Simulation summary

Formula	Space group	System	Theory	Mean atomic volume [A^3/atom]	lab value
HgCdTe2	P-4m2	-	PBE+D3(BJ)	35	-
Co4GeSi3	R3	-	DFT (PBEsol)	11	-
GaInSeTe	Cm	-1.5% (100) biaxial strain	PET-OMAD-S+D3(BJ) (machine-learned potential)	27	-
Al2Ni	Immm	-	DFT (PBE)	14	-
Ga3PAsSb	P3m1	-	DFT-LDA	23	-
Li2MnCoP2	P-4m2	-1% biaxial strain in the (001) plane	DFT (PBE)	13	-
W3ZrS4Se4	P-6m2	+2.4% biaxial strain in the (0001) plane	PBE+D3(BJ)	20	-
BaKF3	Pm-3m	-	DFT (PBEsol)	20	-
In2TeS	Fmmm	-0.8% biaxial strain in the (001) plane	DFT (PBEsol)	27	-
NiCoGeSi	Pm	-	MACE-MPA-0 (machine-learned potential)	13	-
InN	P63/mmc	-	SevenNet-l3i5 (machine-learned potential)	14	InN (P63mc): volume 15.39 Å³/atom (diffraction)
theta-alumina	-	+1% uniaxial deformation along [010]	DFT (PBEsol)	10	unstrained Al2O3 (C2/m): volume 9.37 Å³/atom (diffraction)
Pt3Cd4	C2/m	-1.5% biaxial strain in the (001) plane	PET-OMat-S (machine-learned potential)	21	-
silver nitrate	R-3c	-	DFT (PBEsol)	9	AgNO3 (Pbca): volume 12.97 Å³/atom (diffraction)
BeHg3Zn2Te6	Cm	-	r2SCAN meta-GGA	31	-
TiNb2ZrSi4	Pmm2	-	PET-OMAD-S (machine-learned potential)	16	-
PbSnGe2	Pmm2	-2.4% (100) biaxial strain	PET-OMAD-S (machine-learned potential)	29	-
Cd3ZnSe4	Pm	-	DFT-LDA	26	-
K4ZnP2	R-3m	-	PET-OMat-S (machine-learned potential)	35	volume 34.53 Å³/atom (diffraction)
PbCdLi2	F-43m	-	DFT (PBEsol)	20	volume 19.97 Å³/atom (diffraction)
Ta2HfGe6	C222	-1% (100) biaxial strain	PET-MAD-S 1.6 (machine-learned potential)	16	-
Sb3In2	P-3m1	-	DFT (PBE)	31	-
YMgKN2	P-4m2	pressurized to 4 GPa	TPSS	20	-
WTaSi2	P4/mmm	-	DFT (PBEsol)	16	-